We ran revPBE on body-centered tetragonal zinc oxide (under uniaxial strain of -2.25% in the [100] direction) and found that its theoretical band gap is 0.89 eV. When unstrained ZnO (hexagonal) is measured, the band gap is 3.2 eV (300 K, direct).
We ran GGA-PBE on WS3 [P6/mmm] (remark: doubtful: it includes the strain energy of another functional's geometry) and found that its formation energy is -0.13 eV per atom.
We ran MACE-MPA-0 (machine-learned potential) on HfWB2 [Amm2] and found that its formation energy is -0.69 eV per atom.
We ran SevenNet-l3i5 (machine-learned potential) on B2 CoFe and found that its volume is 11.5 Å³ per atom. Measurements on it find a volume of 11.66 Å³/atom (diffraction).
When AgTiAl2 [P-6m2] is calculated with PET-OMat-S (machine-learned potential), the shear modulus (Hill average) is 55.19 GPa, the Young's modulus (Hill average) is 141.5 GPa, the elastic constant C11 is 166.1 GPa, the elastic constant C12 is 69.74 GPa, the elastic constant C13 is 80.70 GPa and the elastic constant C33 is 179.0 GPa.
We ran r²SCAN on a nanosheet of copper monotelluride and found that its work function is 4.65 eV.
We ran GGA-PBE on Ti₃HfCN₃ [R3m] (under biaxial strain of -1% in the (0001) plane) and found that its volume is 10.2 Å³ per atom.
When In₄PSb₃ [P4̄m2] is calculated with r²SCAN, the bulk modulus is 48 GPa.
We ran LDA+SOC on WVGeSi3 [P4mm] and found that its density of states at the Fermi level is 0.330 states/eV per atom.
When TeMoO₆ [P4/mbm] (at p = 15 GPa) is calculated with LDA (remark: doubtful), the electron effective mass is 0.16 electron masses.
When a nanosheet of W₂HfMoS₄Se₄ is calculated with SCAN, the theoretical band gap is 0.00 eV.
We ran HSE06@PBE on InGaAl₂N₄ [P4̄2m] (under biaxial strain of +1.5% in the (100) plane) and found that its theoretical band gap is 3.09 eV.
We ran GGA-PBEsol on barium orthostannate [Pnma] and found that its electron effective mass is 0.39 electron masses.
We ran r2SCAN+rVV10 on Pb₂Hg₂SSe₃ [Pm] and found that its theoretical smallest direct gap is 0.731 eV.
We ran GGA-PBEsol on In₄Ga₃N₃Sb₄ [Cm] (at p = 1.5 GPa) and found that its volume is 22.0 Å³ per atom.
We ran r²SCAN on Sn₃Ge₃Si₆N₁₆ [P1] (under biaxial strain of -0.75% in the (010) plane) and found that its longest distance from Ge to its first shell of neighbours is 1.929 Å and its strain normal to the (010) plane is 0.616 %.